Calculated properties

In$_3$Al$_2$GaZn$_3$O$_{12}$ (space group Cm, monoclinic); DFT (PBEsol); volume per atom 11.4 Å³ per atom
Ga5PAs4 (space group Cm), Si substituting for As (site 1 of 4), 1 in 20; r²SCAN+D3(BJ)-ATM (remark: doubtful); substitution energy E$_{sub}$ 1.57 eV
ordered Sn$_{0.5}$Ge$_{0.5}$S$_{0.25}$Se$_{0.75}$ (space group Pm, monoclinic), sheet, number of layers: 2; rev-vdW-DF2 (remark: doubtful); E$_{vac}$ − E$_{VBM}$ 4.95 eV
Li$_2$HOI (space group Pnma, orthorhombic); DFT (r2SCAN); computed bandgap energy 4.99 eV
dicobalt carbide (space group Pnnm, orthorhombic), (100) slab, 4.3 Å slab; DFT (LDA); workfunction 5.09 eV
HfSnS4 (space group Imma), (110) surface, 7.7 Å film; DFT (PBEsol); E$_{vac}$ − E$_{VBM}$ 6.19 eV
ordered Hf$_{0.5}$Zr$_{0.5}$Al$_3$ (space group I4mm, tetragonal), (100) slab, 9.9 Å slab; DFT (PBE); N(E) within ~0.2 eV of E$_F$ 0.419 states/eV per atom
Ga$_3$As$_2$Sb (space group P3m1, trigonal), (11$\bar{2}$0) slab, 8.2 Å slab; HSEsol; CBM depth below vacuum 3.87 eV
ordered In$_{0.25}$Ga$_{0.5}$Al$_{0.25}$Sb (space group Pmm2, orthorhombic), Sn dopant on an Al site, 1-in-4 doping, with -1.6% equibiaxial strain parallel to (001), a {001} plane of the underlying tetragonal lattice; DFT (PBEsol); lattice parameter along the a axis 4.333 Å; unit cell dimension b 4.337 Å; cell length c 12.81 Å; doped-site bond distance d$_{avg}$, averaged over the 4 nearest neighbours 2.835 Å; relative variation of the volume per atom 1.404 %
LiGeTaO5 (space group C2/c), neutral Ta-on-Ge antisite, 32-atom cell, from the pure elements; DFT (PBEsol) (remark: doubtful); formation energy E$_f$ -1.32 eV
YOI (space group P4/nmm), sheet, 1 layer; DFT (LDA); E$_{vac}$ − E$_{VBM}$ 6.41 eV
wurtzite GaP (space group P63mc), (10-10) surface, 9.9 Å film; DFT (PBEsol) (remark: doubtful: it includes the strain energy of another functional's geometry); γ$_{surf}$ 0.78 J/m^2; vs measured: GaP (zinc-blende, F-43m): surface energy = 1.9 J/m² ((110) face)
α-RbC$_2$N$_3$; DFT (PBEsol); ΔH$_f$ -0.09 eV/atom
cobalt zinc oxide (CoZnO$_2$) (space group P$\bar{4}$m2, tetragonal); DFT (PBEsol); lattice parameter along the a axis 3.157 Å; cell length c 4.584 Å
Co2PtNiAl4 (space group P4/mmm), (110) surface, 8.0 Å film; DFT (PBEsol); N(E) within ~0.2 eV of E$_F$ 0.667 states/eV per atom
hafnium niobium sulfide (HfNbS$_4$) (space group P2/m, monoclinic), sheet, layer number N = 1; DFT (PBE); computed bandgap energy 0.00 eV
niobium tungsten chromium phosphide (NbW$_2$CrP$_2$) (space group P4mm, tetragonal), (110) slab, 4.5 Å slab; DFT (r2SCAN) (remark: doubtful); workfunction 4.63 eV
Li-In compound LiIn (space group Pm$\bar{3}$m, cubic); DFT (LDA); N(E) within ~0.2 eV of E$_F$ 0.304 states/eV per atom; avg. Fermi velocity v$_F$ 12.19 10⁵ m/s
iridarsenite (iridium diarsenide), (001) slab, 11.4 Å slab; DFT (PBEsol); γ$_{surf}$ 1.37 J/m^2
3R graphite (carbon), substitutional O dopant, 1/32 substitution; PBE0@PBE (remark: doubtful); computed largest energy gap near the Fermi level 1.395 eV; vs measured: undoped C (phase not stated): band gap = 5.5 eV (indirect)
fluorite-type nickel disilicide; DFT (PBEsol); ΔH$_f$ -0.45 eV/atom; vs measured: formation enthalpy = -94.2 kJ/mol (298 K)
B3 titanium(IV) carbide; DFT (PBE); lattice parameter along the a axis 4.729 Å; crystallographic density D$_x$ 3.760 g/cc; average nearest-neighbour interatomic distance 2.048 Å; shortest interatomic distance 2.048 Å; vs measured: TiC (cubic fcc, Fm-3m): density = 4.91 g/cm³
ordered K$_{0.5}$Na$_{0.5}$Y$_2$CuS$_4$ (space group Amm2, orthorhombic); PET-OMAD-S (machine-learned potential); modulus of rigidity (Hill average) 30.46 GPa; polycrystalline Young's modulus (Hill) 77.06 GPa; highest zone-center phonon frequency of the computed cell 337.2 cm^-1; mixing enthalpy with respect to Cmcm KY$_2$CuS$_4$ and Cmcm NaY$_2$CuS$_4$ 1.390 meV per atom
AlBN$_2$ (space group P3m1, trigonal), neutral H at an interstitial site, biaxially strained by -1% in the (0001) plane, cell of 36 atoms; DFT (PBEsol); computed largest energy gap near the Fermi level 2.020 eV; computed energy gap between occupied and unoccupied states 0.354 eV
copper germanium selenide (space group Cc, monoclinic), (010) slab, 11.8 Å slab; DFT (r2SCAN) (remark: doubtful: it includes the strain energy of another functional's geometry); γ$_{surf}$ 0.41 J/m^2
ScZr2C3 (space group I4/mmm), (001) surface, 20.8 Å film; DFT (LDA); workfunction 4.63 eV
Cs2HI (space group P4/mbm); DFT (PBE); ΔH$_f$ -0.86 eV/atom
zinc-blende mercury(II) selenide; DFT (PBE); volume per atom 30.8 Å³ per atom; vs measured: volume = 28.07 Å³/atom (diffraction)
lanthanum copper cobalt germanide (LaCuCoGe$_2$) (space group I$\bar{4}$m2, tetragonal); PET-OMat-S (machine-learned potential); volume per atom 17.9 Å³ per atom
ordered Zr$_{0.5}$Ti$_{0.5}$SiN$_2$O (space group P1, triclinic); DFT (PBEsol); ΔH$_f$ -1.83 eV/atom
ordered Ga$_{0.5}$Al$_{0.5}$P (space group P$\bar{4}$m2, tetragonal), neutral Ga self-interstitial, 32 atoms per supercell; DFT (PBE); largest atomic shift in the host crystal 0.114 Å
FePd (space group R-3m), (10-10) surface, 6.3 Å film; DFT (PBE); workfunction 4.70 eV